Simulation summary

compound, symmetry, case, theory, mean atomic volume [A^3/atom], experimental value
tetragonal MgScAuPt, "P4mm, No. 99", -, DFT-LDA, 16.8, -
rhombohedral Ag4CaSb2, "R-3m, No. 166", -, r²SCAN+rVV10, 21.9, -
cubic double perovskite Sr2AlTaO6, -, +2% (110) biaxial strain, r²SCAN, 12.1, -
orthorhombic Ta6NiPt3, "Amm2, No. 38", +0.75% (100) biaxial strain, GGA-PBEsol, 16.4, -
In3AlN3P, P3m1, -, GGA-PBEsol, 16.5, -
orthorhombic YTeBr, "Pmmn, No. 59", +1% (001) biaxial strain, DFT-LDA, 32.9, -
monoclinic Ba2CaMgZn2Se6, "C2/m, No. 12", -, GGA-PBEsol, 25.4, -
monoclinic HgZn3SSe3, "Cm, No. 8", -, HSE, 23.7, -
CaCdMgSi2, I-4m2, -, TPSS, 21.4, -
monoclinic InAl2NP2, "Cm, No. 8", -, DFT-LDA, 17.5, -
monoclinic SrPb2O2I2, "C2/m, No. 12", -, vdW-DF-cx, 28.2, -
orthorhombic Ba2CaF6, "Immm, No. 71", -, optB88-vdW, 18.1, -
cubic RhSbSe, "P213, No. 198", under an applied pressure of 10 GPa, DFT-LDA, 18.0, -
NaCl-type LaO, -, -3% (001) biaxial strain, TM, 16.1, -
tetragonal NiAg8, "I4/mmm, No. 139", -, r²SCAN+rVV10, 16.2, -
tetragonal YC2, I4/mmm, +2% biaxial strain in the (001) plane, r²SCAN, 14.5, unstrained YC2 (I4/mmm): volume 13.95 Å³/atom (diffraction)
triclinic BeAl2Te3Se, "P1, No. 1", uniaxial strain ∥ [100]: -3%, DFT-LDA, 25.8, -
trigonal BaPtSO6, "P312, No. 149", -, MS1, 13.6, -
BaSrCaFeO5, Imm2, at 8 GPa, PET-OMat-S (machine-learned potential), 13.7, -
rhombohedral NaAlSe2, "R3m, No. 160", -, GGA-PBEsol, 21.0, NaAlSe2 (C2/c): volume 24.88 Å³/atom (diffraction)
InTe, Fm-3m, -, GGA-PBEsol, 29.2, volume 29.22 Å³/atom (diffraction)
orthorhombic AgCoIn2Bi2, "F222, No. 22", -, PET-OMat-S (machine-learned potential), 23.0, -
orthorhombic ordered ScSb0.2P0.8, "Immm, No. 71", -, r²SCAN, 20.1, -
NiAs-type ScTe, -, +2% (11-20) biaxial strain, MACE-MPA-0 (machine-learned potential), 26.2, -
monoclinic RbNaMgO2, "C2/c, No. 15", under an applied pressure of 10 GPa, MACE-MPA-0 (machine-learned potential), 14.4, -
rhombohedral KNaSr2Br6, "R3, No. 146", -, DFT-LDA, 33.4, -
Co4MnFe3, Im-3m, -, r²SCAN, 11.5, -
TiPtAl5, P4/mmm, -, SCAN, 16.1, -
tetragonal AgCd2GaTe4, "I-42m, No. 121", -0.5% (001) biaxial strain, MS1, 32.5, -
LaZrNbO6, P312, -, DFT-LDA, 13.8, -
cubic MgRhCuGa, "F-43m, No. 216", -, GGA-PBEsol, 13.8, -
tetragonal MgAg2SnSe4, "P-42m, No. 111", uniaxial strain ∥ [001]: +1.5%, PET-MAD-S 1.6 (machine-learned potential), 27.4, -